Calculated properties

r2SCAN predicts that orthorhombic Ta$_{3}$GaC (space group Cmcm) has a V/N of 15 Å³/atom.
r2SCAN predicts that orthorhombic Y$_{2}$FeCo$_{2}$ (space group Immm) has a formation enthalpy of -0.1 eV/atom.
r2SCAN+rVV10 gives tetragonal CaCuSF (space group P4/nmm) an elastic shear modulus of 43 GPa and an elastic modulus (E) of 111 GPa.
r2SCAN+DMFT at 600 K gives orthorhombic MnVO$_{4}$ (space group Imma) a magnetic-ion share of the DMFT DOS at the gap edge where that share is smaller (0 if gapless or if a wide band sets the gap) of 7 %.
diffusion Monte Carlo on cohesion (with LDA's fixed nodes) gives hexagonal CN (space group P6$_{3}$/mmc) a DMC cohesive energy of 5.853 eV/atom.
r2SCAN gives L12 MnNi$_{3}$(221) a surface energy γ of 2.4 J/m2.
the RPA on formation and cohesion (on r2SCAN's orbitals) predicts that tetragonal Zn$_{5}$TeS$_{4}$ (space group I$\bar{4}$m2) has an atomisation energy per atom within the random phase approximation (RPA) of 2.78 eV/atom and a ΔE$_{f}$^RPA of -0.91 eV/atom.
r2SCAN+U+rVV10 gives FeOBr (space group Pmmn) a site magnetic moment (max.) of 3.85 Bohr magnetons, a net magnetization of 0.00 T and a min(E$_{non}$-FM) − E$_{FM}$ of -107 meV per magnetic atom.
r2SCAN gives monoclinic Na$_{2}$B$_{12}$H$_{12}$ (space group P2$_{1}$/c) a formation enthalpy of -0.4 eV/atom.
In the lab, Ca2Al2O5 (phase not stated) shows a formation enthalpy of -704 kcal/mol, or -3.39 eV/atom (298 K). the RPA on formation and cohesion (on r2SCAN's orbitals) predicts that orthorhombic Ca$_{2}$Al$_{2}$O$_{5}$ (space group Ima2) has an atomisation energy per atom within the random phase approximation (RPA) of 5.79 eV/atom and a ΔE$_{f}$^RPA of -3.37 eV/atom.
As measured, Ba2InRuO6 (P-3m1) has a volume of 14.34 Å³/atom (diffraction). r2SCAN predicts that trigonal Ba$_{2}$InRuO$_{6}$ (space group P$\bar{3}$m1) has a V/N of 14 Å³/atom.
r2SCAN gives tetragonal LiCo$_{4}$B$_{4}$ (space group P4$_{2}$/n) a ρ$_{calc}$ of 5.60 g/cm³, a formation energy ΔE$_{cp}$ relative to the most competing phases of 6 meV/atom, a crystal binding energy relative to isolated atoms of 5.28 eV/atom and a density of states at the Fermi energy of 0.32 per eV per atom.
r2SCAN gives the (100) surface of WIr2 (space group Pnma) a surface energy γ of 3.3 J/m2.
r2SCAN+rVV10 predicts that cubic RuPS(210) (space group P2$_{1}$3) (remark: perhaps lowered by a distortion) has a surface energy γ of 1.0 J/m2.
r2SCAN predicts that tetragonal MgGa$_{2}$GeN$_{4}$ (space group I$\bar{4}$2m) has a V/N of 12 Å³/atom.
r2SCAN predicts that monoclinic Ag$_{2}$TeS$_{3}$(021) (space group Cc) has a surface energy γ of 0.2 J/m2.
r2SCANh gives tetragonal ScIn$_{3}$S$_{6}$ (space group I4$_{1}$/amd) a calculated smallest valence-to-conduction band separation at the same k-point of 1.93 eV, a calculated energy gap including spin-orbit interaction of 1.86 eV, a ρ$_{calc}$ of 4.10 g/cm³ and a formation energy ΔE$_{cp}$ relative to the most competing phases of 22 meV/atom.
r2SCAN predicts that cubic Au$_{2}$ZrAl (space group Fm$\bar{3}$m) has a formation enthalpy of -0.6 eV/atom.
r2SCAN+rVV10 gives Pd2AgBi (space group Fm-3m) a V/N of 18 Å³/atom.
r2SCAN predicts that hexagonal HfOsGe(21$\bar{3}$1) (space group P$\bar{6}$2m) has a surface energy γ of 2.2 J/m2.
r2SCAN+rVV10 gives SiPN3 (space group P21) a magnetic moment per atom of 0.0 μ_B/atom.
r2SCAN gives rhombohedral GaAlSb$_{2}$ (space group R3m) a magnetic moment per atom of 0.0 μ_B/atom.
r2SCAN predicts that cubic Zr$_{6}$Co$_{7}$Al$_{16}$ (space group Fm$\bar{3}$m) has a ρ$_{calc}$ of 5.34 g/cm³, a formation energy ΔE$_{cp}$ relative to the most competing phases of 4 meV/atom, a crystal binding energy relative to isolated atoms of 4.87 eV/atom and a density of states at the Fermi energy of 0.46 per eV per atom.
r2SCAN gives tetragonal CuIn$_{3}$P$_{2}$S$_{2}$ (space group P$\bar{4}$m2) a bulk modulus B$_{0}$ of 70 GPa.